monoclinic TaYO$_{4}$ in P2$_{1}$ | GGA-PBE | mean atomic volume: 12.1 Å³/atom [experiment: TaYO4 (P2/c): volume 12.25 Å³/atom (diffraction)]
rock-salt TiN in Fm-3m, (001) surface plane, slab thickness = 4.2 Å | GGA-PBE | E$_{vac}$ − E$_{F}$: 2.64 eV [experiment: TiN (Fm-3m): work function 3.75 eV]
monoclinic SnZrS$_{4}$ in P2/m | PET-MAD-S 1.6+D3(BJ) (machine-learned potential) | formation energy per atom: -1.21 eV/atom
trigonal Ti$_{5}$HfN$_{6}$ in P-3m1 | GGA-PBEsol | a-axis lattice constant: 3.014 Å | unit cell dimension c: 14.73 Å
orthorhombic Al$_{2}$SiO$_{5}$ in Cmcm, (001) surface plane, slab thickness = 13.6 Å | GGA-PBEsol | surface energy per unit area: 1.54 J m-2
monoclinic Sn$_{2}$GeSi in Cm, (010) surface plane, slab thickness = 11.0 Å | LDA (remark: doubtful: it includes the strain energy of another functional's geometry) | surface energy per unit area: 0.65 J m-2
ZrCd2 in I4/mmm | GGA-PBEsol | electronic DOS in a window of about ±0.2 eV centered on the Fermi energy: 0.631 states/eV per atom | mean Fermi velocity ⟨v$_{F}$⟩: 5.449 10⁵ m/s
tetragonal ZrHfC$_{2}$ in P4/mmm, (110) surface plane, slab thickness = 9.3 Å | revPBE | E$_{vac}$ − E$_{F}$: 3.80 eV
wurtzite BN, (11-20) surface plane, slab thickness = 6.4 Å | GGA-PBE | electron affinity (EA): 2.85 eV [experiment: BN (cubic, F-43m): electron affinity -0.3 eV]
monoclinic Al$_{2}$Ga$_{2}$In$_{2}$Sb$_{5}$As in Pm | PET-OMat-S+D3(BJ) (machine-learned potential) | Voigt–Reuss–Hill shear modulus: 25.10 GPa | polycrystalline Young's modulus (Hill): 64.33 GPa | maximum zone-centre vibrational frequency of the computational cell: 320.0 cm⁻¹ | excess enthalpy over a mechanical mixture of Pm InGaAlAs$_{3}$ and Pm InGaAlSb$_{3}$: 16.54 meV/atom | Poisson's ratio ν$_{H}$ in the Hill approximation: 0.282 | Vickers hardness H$_{V}$ from an empirical formula: 3.789 GPa
hexagonal Mo$_{3}$KSe$_{3}$ in P6$_{3}$/m, point defect $\mathrm{V_{K}}^{0}$, vs. pure elements, 28 atoms/cell | r2SCAN+D3(BJ)-ATM (remark: doubtful) | ΔE$_{f}$: 2.14 eV
orthorhombic CoPt$_{3}$Si$_{4}$ in Cmc2$_{1}$ | GGA-PBE | calculated band gap E$_{g}$: 0.00 eV
HfZrO4 in P-4m2, neutral Zr interstitial, under -0.75% of biaxial strain in the (001) plane, 24-atom cell | HSE06@PBE | calculated largest energy gap near the Fermi level: 2.949 eV | calculated highest occupied to lowest unoccupied eigenvalue gap: 1.800 eV
SnBaS$_{2}$, (010) thin film, ≈12-Å-thick layer | HSE06@PBE | electron affinity (EA): 1.68 eV
MgZnO2 in R3m, (11-20) surface, 8.1 Å film | r²SCAN | ionisation energy: 5.67 eV
cubic Cu$_{2}$O in Pn-3m, (111) surface plane, slab thickness = 9.8 Å | r²SCAN (remark: doubtful: it includes the strain energy of another functional's geometry) | surface energy per unit area: 0.95 J m-2
rhombohedral YScLaSbO$_{6}$ in R3 | LDA | mean atomic volume: 14.1 Å³/atom
orthorhombic SnSiO$_{4}$ in Cmmm | PBE+D3(BJ) (remark: doubtful: it includes the strain energy of another functional's geometry) | formation energy per atom: -2.14 eV/atom
tetradymite-type Bi$_{2}$SeTe$_{2}$ in R-3m, freestanding sheet, number of layers: 2 | PBE+D3(BJ) | cleaving energy: 0.44 J m-2
FeB, (001) thin film, t ≈ 8 Å, outermost Fe atoms replaced with Mn | GGA-PBEsol | average nearest-neighbour interatomic distance: 1.916 Å | geometric thickness (center to center of the outermost atoms): 6.950 Å | distance from a substituted site to the nearest host atom in the film: 2.095 Å
monoclinic PtSnS$_{4}$ in P2/m | HSE06@PBE | calculated band gap E$_{g}$: 1.26 eV
ZrSi2-type HfSi$_{2}$, (001) surface plane, slab thickness = 7.3 Å | GGA-PBE | electronic DOS in a window of about ±0.2 eV centered on the Fermi energy: 0.368 states/eV per atom
monoclinic PtSnSe$_{4}$ in C2/m, freestanding sheet, number of layers: 2 | PBE+rVV10L | electron affinity (EA): 4.84 eV
AlGaN2 in P3m1, (11-20) surface, 7.9 Å film | PBE0@PBE | calculated band gap E$_{g}$: 4.14 eV